First-principles data

Compound	Symmetry	System	Theory	Remark	Result	observed
tetragonal Ba5Hf4S13	No. 139	-	r2SCAN and r2SCAN+rVV10	-	optical dielectric constant 7.18; ionic dielectric constant ε_ion 41.5; index of refraction 2.68; birefringence magnitude 0.080; normal-incidence reflectance below the band gap 0.208; electronic polarizability 89.9 Å³ per formula unit	-
orthorhombic SrCuScSe2S	No. 63	at a temperature of 600 K	r2SCAN meta-GGA	-	phononic part of the thermal conductivity for heat flow along the crystallographic a axis 2.1 W m-1 K-1; κ_L along b 1.0 W m-1 K-1; κ_ph ∥ c 1.4 W m-1 K-1	-
LaAlSe2	Pm	at 600 K	r2SCAN meta-GGA	-	percentage ratio of third-order to harmonic forces under classical thermal sampling 26; Γ_4ph as a percentage of Γ_total for heat-carrying phonons 13; wave-like tunneling share of κ_L in percent 3	-
rhombohedral CaBi3O6	No. 148	mobile electrons	r2SCAN+SOC	The undoped crystal's own electrons and holes change the coefficient by 10 μV/K or more up to 10²¹ per cm³ at 300 K, up to 10²¹ at 600 K and up to 10²¹ at 900 K, and the second set's often at heavier doping and lower temperature too. Those values, of which some even have their sign reversed, hang on the overlap, and on giving electrons and holes the same relaxation time. r2SCAN can close a real gap. HSE06 gives these bands no gap	thermopower S with 1e+18 carriers/cm³ at 300 K 10 μV K⁻¹; thermopower S with 1e+19 carriers/cm³ at 300 K 10 μV K⁻¹; thermopower S with 1e+20 carriers/cm³ at 300 K 10 μV K⁻¹; thermopower S with 1e+21 carriers/cm³ at 300 K 14 μV K⁻¹	-
monoclinic barium vanadium sulfide (BaVS3)	No. 9	-	r2SCAN meta-GGA	-	V/N 23.7 A^3/atom	BaVS3 (P63/mmc): volume 21.97 Å³/atom (diffraction)
Zn4SeS3	P-43m	holes	HSE06+SOC	-	thermopower S with 1e+18 carriers/cm³ at 900 K 716 μV K⁻¹; thermopower S with 1e+19 carriers/cm³ at 900 K 518 μV K⁻¹; thermopower S with 1e+20 carriers/cm³ at 900 K 324 μV K⁻¹; thermopower S with 1e+21 carriers/cm³ at 900 K 156 μV K⁻¹	-
cubic antiperovskite Ca3PN	-	-	r2SCAN+SOC	-	Seebeck coefficient at zero doping and 600 K with 1/τ(E) ∝ DOS(E) -222 μV K⁻¹; Seebeck coefficient at zero doping and 900 K with 1/τ(E) ∝ DOS(E) -188 μV K⁻¹	-
tetragonal Ca11(CN2)2N6	No. 136	-	r2SCAN meta-GGA	-	rms displacement of Ca along c at 298 K 0.085 angstrom; u_rms of Ca perpendicular to c at 298 K 0.097 angstrom; rms displacement of C along c at 298 K 0.090 angstrom; u_rms of C perpendicular to c at 298 K 0.096 angstrom; rms displacement of N along c at 298 K 0.104 angstrom; u_rms of N perpendicular to c at 298 K 0.109 angstrom	-